r2SCAN+rVV10 predicts that ThPO in C2/m has a net spin moment of 0.0 μ_B/atom. Our DFT code (r2SCAN) predicts that a sample of GaN with 10^17.3 Mg and 10^19 In dopant atoms per cubic centimeter that was grown at 1400 °C (anion share 1, hydrogen pressure 10^0 bar) before annealing at 850 °C (remark: hydrogen from H2 or its compound with the anion, whichever gives it the lower chemical potential) has a Fermi level at 300 K of 0.199 eV and an acceptor ionization energy of 0.218 eV. VASP (PBEsol with hybrid band edges) gives a crystal of Cu2O with sodium doping of 10^19.8 per cm³, thermally annealed at 650 °C following 1100 °C growth at anion share 1 under hydrogen at 10^−2 bar (remark: hydrogen from H2 or its compound with the anion, whichever gives it the lower chemical potential) an acceptor ionization energy of 0.145 eV. r2SCAN+rVV10 gives the (10-14) surface of anti-CdCl2-type Cs2O in R-3m a surface energy γ of 0.2 J m⁻². r2SCAN+rVV10 predicts that YCuS2 in Pnma, #62 has a D_calc of 4.39 g/cm^3, an energy relative to competing phases of 19 meV per atom and a cohesive energy of 5.27 eV per atom. DD-r2SCANH with spin-orbit coupling gives Sr2Sb2O7 (strontium pyroantimonate) in Imma, #74 a bandgap difference (lowest direct − fundamental, DD-r2SCANH) of 0.33 eV. r2SCAN gives clinoenstatite (magnesium metasilicate) a calculated energy band gap of 5.6 eV. In experiments on MgSiO3 (enstatite, Pbca), the band gap is 8.8 eV (300 K, normal-incidence specular reflectance). HSE06, with the vacuum from r2SCAN+rVV10 gives a (0001)-oriented surface of YBiCl6 in R3, #146 (against: GaAs) an ionization energy (HSE06) of 8.45 eV and an electron affinity (EA) from the HSE06 hybrid functional of 3.31 eV. r2SCAN+rVV10 predicts that CsSiN2H in Pca21, #29 has a D_calc of 4.38 g/cm^3 and a cohesive energy of 4.31 eV per atom. r2SCAN+rVV10 predicts that half-Heusler LiGaSi has a cell volume per atom of 17 Å^3/atom. Measurements on it find a volume of 18.83 Å³/atom (diffraction). r2SCAN gives the (201) surface of La2MgNi2 in P4/mbm (no spin) an electron work function of 3.0 eV. r2SCAN predicts that a (100)-oriented surface of Nb2HSe4 in Pmma, #51 has a surface energy γ of 0.0 J m⁻². PBE gives the H2N–Si–CH2–Si(O)–OH surface dimer under +0.5% strain a ΔE(strain + steric) of 0.92 eV per dimer and an ionization energy EI of 3.61 eV. r2SCAN+rVV10 predicts that PbTh3Si4O16 in C222, #21 has a heat of formation of -3.2 eV per atom. G0W0@r2SCAN predicts that YBi2O4I in P4/mmm, #123 has a calculated QP gap at the G0W0 level of 2.73 eV. derived from our DFT code (HSE06), and from the study of self-trapping (r2SCAN, with the carrier's self-interaction removed) gives cubic tin(II) tungstate a calculated bandgap minus the depth of the self-trapped hole (STH) level of 2.18 eV.